MACE-MPA-0 (machine-learned potential) run on EuGe3Pt (I4mm) finished: volume = 21 Å³/atom [measured: volume = 20.05 Å³/atom (293 K, diffraction)]
vdW-DF-C09 run on Fe4MgTi3 (R-3m) finished: density of states within about 0.2 eV of the Fermi level = 0.929 states/eV per atom, spin polarisation near the Fermi level = -69.77 %, largest spin moment on one atom = 0.845 μB
DFT (r2SCAN) run on In3Ga3P2As4 (P3m1), +2.4% biaxial strain in the (11-20) plane finished: energy relative to the unstrained cell = 11.81 meV/atom, mean in-plane stress, positive in tension = 3.198 GPa
DFT (PBEsol) run on wurtzite indium antimonide finished: volume = 35 Å³/atom [measured: InSb (F-43m): volume = 33.85 Å³/atom (diffraction)]
DFT (PBEsol) run on La4OPb2 (I4/mmm) finished: formation energy = -1.3 eV/atom
DFT (r2SCAN) run on As4BeGeMgPb (C2) finished: volume = 24 Å³/atom
DFT (r2SCAN) run on C4Ti5Zr (P3m1) finished: volume = 13 Å³/atom
SG4 run on titanium monosilicide (P4/mmm) (remark: doubtful: the cell is unstable against strain in DFT) finished: elastic constant C11 = 270.6 GPa, elastic constant C12 = 50.08 GPa, elastic constant C13 = 108.9 GPa, elastic constant C33 = 274.1 GPa, elastic constant C44 = 93.46 GPa
hybrid DFT (HSE06) run on Hf3Si2 (P4/mbm) finished: formation energy = -0.9 eV/atom
mBEEF run on Al3FeRu4 (P4/mmm) finished: calculated band gap = 0.0 eV
PET-OMAD-S (machine-learned potential) run on La4As2SbBi (P2/m), +2.4% uniaxial strain along [100] finished: volume = 32 Å³/atom
DFT (PBEsol) run on Hf5Rh (C2/m) finished: formation energy = -0.3 eV/atom
DFT-LDA run on MoTe6W2 (P-6m2) finished: formation energy = -0.2 eV/atom
PET-OMat-S (machine-learned potential) run on Pt2Hg3Se2Te3 (C2/m) finished: formation energy = -0.2 eV/atom
Stillinger-Weber (force field) run on Hg3SeTe2 (I-4m2), at 2 GPa finished: lowest optical phonon at the zone centre (negative if imaginary) = 45.31 cm⁻¹
PET-OMAD-S+D3(BJ) (machine-learned potential) run on Cd2Mg2S5Zn (P1), P1-ordered, unlike-pair fraction 60% finished: bulk modulus = 65 GPa
DFT (PBEsol) run on Co5Fe5NiPt (Imm2), (001) in-plane biaxial strain of +0.5% finished: longest distance from Pt to its first shell of neighbours = 2.975 Å, strain normal to the (001) plane = -0.822 %
DFT (r2SCAN) run on AlBGa3P5 (R3m) finished: lattice constant a = 3.740 Å, lattice constant c = 46.17 Å, density = 3.579 g/cm³, mean distance to the nearest neighbour = 2.243 Å
PET-OMat-S (machine-learned potential) run on LuMn6Se8 (Fm-3m) (remark: not the ground state) finished: formation energy = -0.4 eV/atom
DFT (r2SCAN) run on AlNa2O4V (P2/m) (remark: not the ground state) finished: magnetic moment = 0.0 μB/atom
SevenNet-l3i5 (machine-learned potential) run on CaO5Sn2 (C2/c) finished: formation energy = -1.9 eV/atom
DFT (PBEsol) run on LaCmBr3Cl3 (P-6) finished: lattice constant a = 7.613 Å, lattice constant c = 4.292 Å, density = 5.644 g/cm³, mean distance to the nearest neighbour = 2.938 Å, shortest distance from La to its first shell of neighbours = 2.904 Å, longest distance from La to its first shell of neighbours = 3.097 Å
RPA@r²SCAN run on N3TaV2 (R32) finished: formation energy = -1.2 eV/atom
DFT (PBEsol) run on As2GeMg2P2Si (C2), C2-ordered, unlike-pair fraction 67% finished: volume = 23 Å³/atom